crystal & space group & system & theory & remark & result & experiment \\
\hline
As$_4$GaIn$_4$Sb & I$\bar{4}$m2, No. 119 & biaxially strained by -0.75% in the (001) plane & PET-OMAD-S (machine-learned potential) & - & volume 28 Å³/atom & - \\
InV$_5$ & Cmmm, No. 65 & lattice fixed to that of V$_5$Al & GGA-PBEsol & - & phonon-limited resistivity at 300 K 40 μΩ cm & - \\
KNaAl2Si2 & P4mm & - & GGA-PBEsol & - & formation energy -0.1 eV/atom & - \\
BeCa$_2$O$_3$ & Imm2, No. 44 & - & r²SCAN+D3(BJ)-ATM & - & hole mass (harmonic mean over directions) 5.176 m_e & - \\
Ga$_2$GdIr$_2$ & I4/mmm, No. 139 & - & GGA-PBEsol & - & transverse speed of sound in a polycrystal 2.048 km/s; elastic Debye temperature 263.3 K & - \\
Mg2Ag6B & Fm-3m & - & PET-MAD-S 1.6 (machine-learned potential) & - & volume 17 Å³/atom & - \\
AgAuTeY$_2$ & P$\bar{6}$m2, No. 187 & P = 3 GPa & MACE-MPA-0 (machine-learned potential) & - & lowest optical phonon at the zone centre (negative if imaginary) 47.74 cm⁻¹ & - \\
trigonal silver fulminate (AgCNO) & - & P = 8 GPa & HSE & - & calculated smallest direct gap 4.382 eV & - \\
VCo3Al2 & P4/mmm & - & TASK & - & net magnetic moment 0.4 μB/atom & - \\
AsHf$_2$P & R3m, No. 160 & - & GGA-PBEsol & - & lattice constant a 3.644 Å; lattice constant c 19.09 Å; density 10.50 g/cm³; mean distance to the nearest neighbour 2.588 Å & - \\
Cu$_4$GeMg$_2$S$_8$Si & Pm, No. 6 & - & HSE & - & density 3.551 g/cm³; mean distance to the nearest neighbour 2.249 Å; lattice constant a 6.226 Å; lattice constant b 7.613 Å; lattice constant c 6.510 Å; β of the conventional cell 90.08 ° & - \\
Al$_2$In & C2/m, No. 12 & - & GGA-PBEsol & - & volume 19 Å³/atom & - \\
Mn$_3$Pt & P6$_3$/mmc, No. 194 & - & GGA-PBEsol & - & volume 11 Å³/atom & Mn3Pt (Pm-3m): volume = 14.08 Å³/atom (diffraction) \\
AlCu$_2$ScSe$_4$ & I$\bar{4}$2m, No. 121 & under biaxial strain of +1.5% in the (001) plane, other dimensions fixed & r²SCAN & without LO-TO splitting & highest zone-center phonon frequency 336 cm-1 & - \\
BaF$_4$Mg & Cmc2$_1$, No. 36 & - & AM05 & doubtful: it includes the strain energy of another functional's geometry & formation energy -3.7 eV/atom & - \\
Pb$_5$S$_5$SnTe & P3m1, No. 156 & - & rVV10 & - & bulk modulus 34 GPa & - \\
AgAsBi$_2$S$_2$ & I$\bar{4}$m2, No. 119 & P = 1 GPa & WC & - & density of states within about 0.2 eV of the Fermi level 0.275 states/eV per atom & - \\
MoTa & Cmme, No. 67 & - & HSE & - & calculated band gap 0.0 eV & - \\
CdZn3TeSSe2 & Amm2 & - & r²SCAN & - & formation energy -0.7 eV/atom & - \\
L12 MnZn3 & Pm-3m & - & GGA-PBEsol & not the ground state & lowest optical phonon at the zone centre (negative if imaginary) 155.6 cm⁻¹ & - \\
Al$_6$As$_3$GaP$_4$ & R3m, No. 160 & biaxially strained by -1% in the (11$\bar{2}$0) plane & r²SCAN & - & calculated band gap 1.6 eV & - \\
MgO$_6$RuSi$_2$ & C2/m, No. 12 & - & PBEsol+DMFT & - & calculated band gap 2.2 eV & - \\
AlBGa$_2$N$_4$ & P$\bar{4}$2m, No. 111 & shear strain of +1.5% between the [100] and [001] directions & PET-OMat-S (machine-learned potential) & - & energy relative to the unstrained cell 1.189 meV/atom; shear stress 2.644 GPa & - \\
YIn2GaN4 & P-42m & on the lattice of YScIn2N4 & GGA-PBEsol & doubtful: two programs disagree under PBEsol & mean electronic relative permittivity 8.012; long-wavelength refractive index (mean over directions) 2.830 & - \\
Sc$_2$SeTe$_2$ & Cc, No. 9 & shear strain of +4.5% between the [010] and [001] directions & PET-OMat-S (machine-learned potential) & - & lowest optical phonon at the zone centre (negative if imaginary) 51.10 cm⁻¹ & - \\
Cd$_3$MgS$_2$Se$_2$ & Fmm2, No. 42 & - & MACE-MPA-0+D3(BJ) (machine-learned potential) & - & formation energy -0.8 eV/atom & - \\
CoSi & C2/m, No. 12 & - & r²SCAN & - & bulk modulus 237 GPa & CoSi (P213): bulk modulus = 207 GPa \\
SrAlO3 & Pm-3m & - & BEEF-vdW & - & volume 11 Å³/atom & - \\
SrTl & Pm$\bar{3}$m, No. 221 & lattice fixed to that of SrCd & GGA-PBEsol & without LO-TO splitting & highest zone-center phonon frequency 98 cm-1 & - \\
CsIrTe$_2$ & P6$_3$/mmc, No. 194 & - & HSE & - & calculated band gap 1.5 eV & - \\
Cd$_3$Pb$_2$SSe$_4$ & Imm2, No. 44 & - & optB86b-vdW & - & hole mass (harmonic mean over directions) 0.365 m_e & - \\
FePdRhGe & F-43m & - & HISS & doubtful: the run may have ended in a false, metastable or unconverged electronic or spin state & net magnetic moment 1.0 μB/atom & - \\